Computed values

r²SCAN+D4 gives the gallium sulfide GaS2 in P-1 a volume of 22.4 Å³/atom.

r²SCAN+rVV10 predicts that the lanthanum zinc arsenide LaZn3As3 in Pnma has a volume of 21.1 Å³/atom. Experiment gives LaZn3As3 (Pnma) a volume of 21.41 Å³/atom (296 K, diffraction).

DFT (r2SCAN) predicts that the thorium iridium boride ThIr3B2 in P6/mmm has a volume of 13.9 Å³/atom. As measured, it has a volume of 13.84 Å³/atom (diffraction).

DFT (r2SCAN) gives Co3Al2Si in P-3m1 a volume of 11.0 Å³/atom.